First-principles data

Calculations on LaFe12 (I4/mmm, no. 139) with r2SCAN meta-GGA yield a mass density of 7.56 g/cm3, a signed distance to the hull of all other phases (positive above) of 83 meV atom⁻¹, a cohesion energy of 4.53 eV/atom and a density of states at the Fermi level of 0.65 per eV per atom. Calculations on BaGa2SnSe6 (P1, no. 1) with r2SCAN+rVV10 yield an E_form of -1.00 eV/atom. Calculations on magnesium monosulfide (MgS) (F-43m, no. 216) with r2SCAN meta-GGA yield a V/N of 22.7 Å³/atom. As measured, MgS (Fm-3m) has a volume of 17.61 Å³/atom (diffraction). Calculations on SrRh2Sb2 (P4/nmm, no. 129) (no spin) with DFT (PBE) yield an E_form of -0.69 eV/atom. With r2SCAN+U, we obtain for MnTaO4 (P21/c) (remark: the magnetic order is undecided) a magnetization M of 0.67 μ_B/atom. With r2SCAN0, we obtain for potassium calcium trifluoride (KCaF3) (R3c, no. 161) a calculated smallest direct band-gap energy E_g,dir of 10.11 eV, a mass density of 2.73 g/cm3 and a signed distance to the hull of all other phases (positive above) of 11 meV atom⁻¹. As measured, KCaF3 (Pnma) has a band gap of 10.86 eV and a density of 2.67 g/cm³ (single crystal, laser host, lightly Yb-doped). Calculations on α′-NaV2O5 with r2SCAN meta-GGA yield a magnetization M of 0.00 μ_B/atom. With r2SCAN meta-GGA, we obtain for Nd2ZnGa (P4/mmm, no. 123) a shear elastic modulus of 29 GPa and a Young's modulus E of 74 GPa.